Calculated properties

MgAl2PbO6 in P-3m1 was studied in rev-vdW-DF2, where its power reflection coefficient at 589 nm equals 9.528 %, its real refractive index (589 nm) equals 1.841, its Im(ñ) at 589 nm equals 0.261, its real refractive index (193 nm) equals 2.036 and its Im(ñ) at 193 nm equals 0.554.
Ca<sub>2</sub>CuF<sub>8</sub> in C2/m (+2% equibiaxial strain in (010)) was studied in HSE06 hybrid DFT, where its net magnetization equals 0.09 μ_B/atom.
Within DFT (PBEsol), HfPd<sub>5</sub> in Cmmm is found to have an electronic DOS in a window of about ±0.2 eV centered on the Fermi energy of 0.443 states/eV per atom.
Within DFT (PBEsol), BaCaTiSe<sub>4</sub> in P2<sub>1</sub>/m is found to have a calculated E<sub>g</sub>^dir of 1.547 eV.
Within r2SCAN meta-GGA, Y<sub>2</sub>Co<sub>6</sub>Al<sub>3</sub>B in P-6m2 (in the unit cell of Y<sub>2</sub>Ir<sub>6</sub>Al<sub>3</sub>B) is found to have a nearest-neighbor distance averaged over all atoms of 2.440 angstrom and an average distance from the Co site to its 8 nearest neighbors of 2.599 angstrom.
Within DFT (PBEsol), Hf<sub>5</sub>Os<sub>4</sub>Co in P4/mmm (+1.5% equibiaxial strain in (001)) (remark: doubtful) is found to have an E<sub>strained</sub> − E<sub>unstrained</sub> of 10.21 meV per atom.
Mg2ScAs2 in P-3m1 (-1% biaxial strain in the (10-10) plane) was studied in rVV10, where its electronic DOS in a window of about ±0.2 eV centered on the Fermi energy equals 0.495 states/eV per atom, its E<sub>strained</sub> − E<sub>unstrained</sub> equals 1.305 meV per atom and its average in-plane stress (tensile positive) equals -1.033 GPa.
C<sub>28</sub>H<sub>18</sub>N<sub>2</sub>O<sub>2</sub> in P2<sub>1</sub>/c (under an applied pressure of 6 GPa) was studied in r2SCAN+D3(BJ), where its lattice constant a equals 20.69 angstrom, its unit-cell parameter b equals 6.091 angstrom, its unit cell dimension c equals 5.956 angstrom, its ρ<sub>calc</sub> equals 1.834 g/cc, its nearest-neighbor distance averaged over all atoms equals 1.144 angstrom and its shortest H–neighbor distance in the first coordination shell equals 1.012 angstrom. As measured, C28H18N2O2 (P21/c) has a = 21.28, b = 7.011, c = 6.54 Å (single crystal, 271 K, single-crystal X-ray diffraction, on the paper's own axes).